Simulation summary

PBEsol+D3 predicts that Ca₂InCuP₂ (#187) has an average volume per atom of 20 Å³/atom.
r²SCAN gives γ''-NbNi₃ (-0.5% uniaxial strain along [110]) a lattice parameter along the a axis of 3.599 angstrom, a lattice parameter c of 7.431 angstrom, a ρ_calc of 9.282 g/cm^3, an avg. NN distance rNN of 2.537 angstrom, a min. Ni–1NN distance of 2.537 angstrom and a first-shell Ni bond distance (max.) of 2.586 angstrom. In experiments on unstrained NbNi3 (γ'' (body-centred tetragonal), I4/mmm), a = 3.624, c = 7.406 Å.
GGA-PBEsol predicts that Ba2Ga2TaNbO10 (P-1) has a hole effective mass mh* harmonically averaged over directions of 2.802 m_0, a maximum zone-centre vibrational frequency of the computational cell of 872.3 cm^-1 and a mixing energy relative to BaGaTaO₅ and BaGaNbO₅ in the C2/c structure of 0.088 meV per atom.
AK13 gives CsAcTe2 (R-3m) an orientationally averaged electronic relative permittivity εr,∞ of 4.391, a directionally averaged long-wavelength refractive index of 2.096 and a signed birefringence (nε − nω) of -0.191.
PET-OMat-S (machine-learned potential) gives Li₂CaThTe₄ (#10) a formation enthalpy of -1.2 eV atom⁻¹.
HSE gives ordered BeSn₀.₅Ge₀.₅As₂ (#82) (+1% biaxial strain in the (001) plane) a calculated Eg (direct) of 1.597 eV, a total energy per atom referenced to zero strain of 1.775 meV per atom and a mean in-plane stress σ∥ (positive = tensile) of 1.344 GPa.
GGA-PBEsol gives LaAuSe₂ (#12) (remark: doubtful) a static εr of 17.
r²SCAN predicts that Sr2GeO4 (I4/mmm) (+1% biaxial strain in the (001) plane) has a lattice parameter along the a axis of 3.879 angstrom, a lattice parameter c of 12.30 angstrom, a ρ_calc of 5.599 g/cm^3, an avg. NN distance rNN of 2.075 angstrom, a min. Ge–1NN distance of 1.890 angstrom and a first-shell Ge bond distance (max.) of 1.939 angstrom.
r²SCAN+D3(BJ)-ATM predicts that rhombohedral perovskite potassium metaniobate has an average volume per atom of 13 Å³/atom. Experimentally, KNbO3 (P4mm) has a volume of 12.98 Å³/atom (diffraction).
GGA-PBEsol gives ordered CuGaTe₀.₅Se₁.₅ (#5) a transverse sound velocity vt of the polycrystalline aggregate of 2.257 km s⁻¹ and a Debye temperature (elastic) of 265.1 K.
TM gives ordered Mg₀.₅Zn₀.₅S₀.₇₅Te₀.₂₅ (#160) (remark: doubtful: the cell isn't fully relaxed) a calculated Eg (direct) of 0.499 eV.
r²SCAN+rVV10+SOC predicts that Ge₇C₃ (#44) has a density of electronic states g(E) within roughly 0.2 eV on either side of the Fermi level of 0.086 states/eV per atom.
MACE-MPA-0 (machine-learned potential) predicts that ordered Cd₀.₅Hg₀.₂₅Zn₀.₂₅S (#25) has a compression modulus of 53 GPa.
r²SCAN gives Gd₃Pd₂Rh₄In₃ (#44) a density of electronic states g(E) within roughly 0.4 eV on either side of the Fermi level of 0.544 states/eV per atom, a spin polarization around the Fermi energy of 4.74 %, a maximum zone-centre vibrational frequency of the computational cell of 169.4 cm^-1 and a largest local magnetic moment (spin contribution) of 7.098 μ_B.
optB88-vdW predicts that ordered In₀.₅Ga₀.₅S₀.₅Se₀.₅ (#8) has a conduction-band effective mass of 0.10 m_0.
r²SCAN+rVV10+SOC gives Nb2Ti2C3 (R3m) (on the lattice of Nb2V2C3) a density of electronic states g(E) within roughly 0.2 eV on either side of the Fermi level of 0.406 states/eV per atom.
r²SCAN gives NbVN2 (Pmm2) (2 + 2 superlattice) a formation enthalpy of -1.3 eV atom⁻¹.
HSE predicts that CdZn5S4Se2 (P3m1) (at 0.5 GPa) has a calculated Eg (direct) of 2.526 eV.
r²SCAN-L gives ZrTaSi (#129) a calculated energy band gap of 0.0 eV.
HSE predicts that ordered Cd₀.₅Hg₀.₅Se (#8) has a calculated energy band gap of 0.6 eV.
PET-OMat-S (machine-learned potential) predicts that Ga2Al2PSb2As (C2) has a formation enthalpy of -0.3 eV atom⁻¹.
HSE predicts that SrSnTeO₆ (#149) (remark: doubtful) has a hole effective mass mh* harmonically averaged over directions of 4.738 m_0.
HISS predicts that SrCuAgGeS₃Se (#1) (at 8 GPa) (remark: doubtful: this method may have relaxed the cell to another structure than the given one) has a lowest zone-center optical phonon frequency (negative if imaginary) of 24.39 cm^-1.
r²SCAN predicts that V2Ir3Si (P4/mmm) has a ρ_calc of 14.58 g/cm^3, an avg. NN distance rNN of 2.567 angstrom, a lattice parameter along the a axis of 2.773 angstrom, a lattice parameter c of 10.47 angstrom and a mean bond length between the Si site and its 12 nearest neighbours of 2.575 angstrom.
optB88-vdW predicts that Ba2SrSiCl2 (Immm) has an average volume per atom of 35 Å³/atom.
HSE12s predicts that ZnO (F-43m) has a calculated Eg (direct) of 2.810 eV. Measurements on it find a band gap of 3.27 eV (zinc blende).
r²SCAN+SOC gives Cu₂In (#227) a calculated energy band gap of 0.0 eV.
GFN1-xTB (tight binding) gives GaAl₂BAs₄ (#160) a lowest zone-center optical phonon frequency (negative if imaginary) of 32.41 cm^-1.
PET-OMat-S (machine-learned potential) gives La₄Pt (#10) a lowest zone-center optical phonon frequency (negative if imaginary) of 44.08 cm^-1.
GGA-PBEsol predicts that ordered MgSe₀.₄Te₀.₆ (#119) (-1.6% uniaxial strain along [001]) has a static εr of 8.
r²SCAN gives chalcopyrite zinc germanium diphosphide (#122) (+3.38% shear strain between [100] and [001]) a static εr of 12. In experiments on unstrained ZnGeP2 (chalcopyrite, I-42d), the static permittivity is 11.48.
GGA-PBEsol gives CsRbSe2 (Pmc21) (on the lattice of CsRbTe2) (remark: without LO-TO splitting) a highest optical phonon frequency at Γ of 247 cm^-1.